Simulation summary

At the DFT (r2SCAN) level, Ag5SbS4 (C2/m) shows a density of 6.510 g/cm³, a mean distance to the nearest neighbour of 2.566 Å, a lattice constant a of 16.05 Å, a lattice constant b of 3.919 Å, a lattice constant c of 6.581 Å and a β of the conventional cell of 103.4 °. Experimentally, Ag5SbS4 (stephanite, Cmc21) has a density of 6.2 g/cm³ (specific gravity of mineral).
According to DFT (r2SCAN), Ba2CdTe3 (Pnma) has a density of 5.561 g/cm³, a mean distance to the nearest neighbour of 3.064 Å, a lattice constant a of 9.941 Å, a lattice constant b of 4.793 Å, a lattice constant c of 19.30 Å and a mean distance from the Te site to its first shell of neighbours of 2.853 Å. In experiments on it, a = 9.841, b = 4.75, c = 19.101 Å (293 K, diffraction, on the paper's own axes).
At the DFT (PBEsol) level, InAlTe2 (Pnma) shows a density of 5.430 g/cm³, a mean distance to the nearest neighbour of 2.755 Å, a lattice constant a of 8.220 Å, a lattice constant b of 4.372 Å, a lattice constant c of 13.51 Å and a shortest distance from In to another atom of 3.151 Å.
At the DFT (r2SCAN) level, Lu6Te2S (C2/m) shows a density of 8.868 g/cm³, a mean distance to the nearest neighbour of 2.863 Å, a lattice constant a of 14.68 Å, a lattice constant b of 3.829 Å, a lattice constant c of 9.307 Å and a β of the conventional cell of 106.8 °.
According to DFT (r2SCAN), the hafnium tungsten boride HfWB2 (Amm2, No. 38) has a density of 14.02 g/cm³, a mean distance to the nearest neighbour of 2.124 Å, a lattice constant a of 3.158 Å, a lattice constant b of 3.267 Å, a lattice constant c of 8.818 Å and a mean distance from the Hf site to its 7 nearest neighbours of 2.461 Å.
At the hybrid DFT (HSE06) level, Mg3HgZnS5 (R3m) shows a density of 3.647 g/cm³, a mean distance to the nearest neighbour of 2.431 Å, a lattice constant a of 4.005 Å, a lattice constant c of 49.08 Å and a mean distance from the Mg site to its 4 nearest neighbours of 2.446 Å.
At the DFT (PBEsol) level, intermetallic NdPd2Pb2 (I4/mmm, No. 139) (remark: not the ground state) shows a density of 10.62 g/cm³, a mean distance to the nearest neighbour of 2.857 Å, a lattice constant a of 4.720 Å, a lattice constant c of 10.83 Å and a mean distance from the Pb site to its 5 nearest neighbours of 2.720 Å.
At the DFT (r2SCAN) level, Mg4Pt3Al (P4/mmm) shows a density of 9.160 g/cm³, a mean distance to the nearest neighbour of 2.754 Å, a lattice constant a of 4.136 Å, a lattice constant c of 7.519 Å and a mean distance from the Al site to its 12 nearest neighbours of 2.895 Å.
At the DFT (r2SCAN) level, the mercury zinc telluride Hg3Zn4Te7 (R3m, No. 160) (R3m chemical order, 29% hetero-pairs) shows a density of 6.620 g/cm³, a mean distance to the nearest neighbour of 2.698 Å, a lattice constant a of 4.457 Å and a lattice constant c of 76.82 Å.
According to hybrid DFT (HSE06), CuPbSbTe3 (P21/m, No. 11) has a density of 7.086 g/cm³, a mean distance to the nearest neighbour of 2.833 Å, a lattice constant a of 9.083 Å, a lattice constant b of 4.283 Å, a lattice constant c of 9.531 Å and a β of the conventional cell of 101.5 °.
At the DFT (PBEsol) level, Mn4Pd4Pt5 (I4/m) shows a density of 14.37 g/cm³, a mean distance to the nearest neighbour of 2.664 Å, a lattice constant a of 9.813 Å, a lattice constant c of 3.892 Å and a mean distance from the Mn site to its 12 nearest neighbours of 2.730 Å.
According to DFT (PBEsol), intermetallic ScHfCoZn (P4mm, No. 99) (ferromagnetic (110) sheets with alternating magnetization) has a density of 8.842 g/cm³ and a mean distance to the nearest neighbour of 2.716 Å.
At the DFT (r2SCAN) level, the tin silicide SnSi7 (P-4m2, No. 115) shows a density of 3.016 g/cm³, a mean distance to the nearest neighbour of 2.394 Å, a lattice constant a of 3.936 Å, a lattice constant c of 11.20 Å and a mean distance from the Sn site to its 4 nearest neighbours of 2.543 Å.
At the DFT (r2SCAN) level, intermetallic Li4IrAuIn2 (P-6m2, No. 187) shows a density of 7.476 g/cm³, a mean distance to the nearest neighbour of 2.566 Å, a lattice constant a of 4.635 Å, a lattice constant c of 7.720 Å and a mean distance from the Li site to its 11 nearest neighbours of 2.900 Å.
At the HSE06+D3 level, PSe2 (C2, No. 5) shows a density of 3.786 g/cm³, a mean distance to the nearest neighbour of 2.269 Å, a lattice constant a of 14.63 Å, a lattice constant b of 4.393 Å, a lattice constant c of 12.14 Å and a β of the conventional cell of 121.8 °.
According to DFT (PBEsol), LiOH (R3m, No. 160) has a density of 1.768 g/cm³, a lattice constant a of 3.400 Å, a lattice constant c of 6.741 Å and a mean distance from the Li site to its 6 nearest neighbours of 2.007 Å. Measurements on LiOH (P4/nmm) find a density of 1.5 g/cm³ (298 K).
According to DFT (r2SCAN), the strontium calcium hafnium oxide SrCaHf2O6 (Pmn21, No. 31) has a density of 7.354 g/cm³ and a lattice constant c of 5.660 Å.
According to DFT (r2SCAN), the scandium platinum aluminum silicide Sc2PtAl4Si2 (I4/mmm, No. 139) has a density of 4.740 g/cm³, a mean distance to the nearest neighbour of 2.580 Å, a lattice constant a of 4.088 Å, a lattice constant c of 18.82 Å and a mean distance from the Si site to its 9 nearest neighbours of 2.786 Å.
According to DFT (r2SCAN), intermetallic Ti8Ir3Ag (P4/mmm, No. 123) has a density of 9.368 g/cm³, a mean distance to the nearest neighbour of 2.715 Å, a lattice constant a of 3.043 Å, a lattice constant c of 20.44 Å and a mean distance from the Ir site to its 8 nearest neighbours of 2.679 Å.
According to hybrid DFT (HSE06), the zinc titanium oxide ZnTiO3 (I4/mcm, No. 140) has a density of 5.169 g/cm³, a mean distance to the nearest neighbour of 1.971 Å, a lattice constant a of 5.308 Å, a lattice constant c of 7.355 Å and a mean distance from the Zn site to its 8 nearest neighbours of 2.438 Å. In the lab, ZnTiO3 (R-3) shows a density of 5.16 g/cm³.
At the DFT (r2SCAN) level, TiPtRu2Si4 (Pm) shows a density of 8.064 g/cm³, a mean distance to the nearest neighbour of 2.426 Å, a lattice constant a of 5.689 Å, a lattice constant b of 3.112 Å, a lattice constant c of 6.484 Å and a β of the conventional cell of 90.42 °.
According to DFT (r2SCAN), the potassium platinum fluoride KPtF3 (Pm-3m, No. 221) has a density of 5.999 g/cm³, a mean distance to the nearest neighbour of 2.339 Å, a lattice constant a of 4.320 Å and a mean distance from the Pt site to its 6 nearest neighbours of 2.160 Å.
At the hybrid DFT (HSE06) level, the rubidium copper silver phosphide Rb4CuAgP2 (Cm, No. 8) shows a density of 3.859 g/cm³, a mean distance to the nearest neighbour of 2.914 Å, a lattice constant a of 14.59 Å, a lattice constant b of 10.40 Å, a lattice constant c of 9.850 Å and a β of the conventional cell of 96.29 °.
At the DFT (r2SCAN) level, In4Ga3BN8 (P3m1, No. 156) shows a density of 6.382 g/cm³, a mean distance to the nearest neighbour of 1.942 Å, a lattice constant a of 3.313 Å, a lattice constant c of 21.67 Å and a mean distance from the In site to its 4 nearest neighbours of 2.113 Å.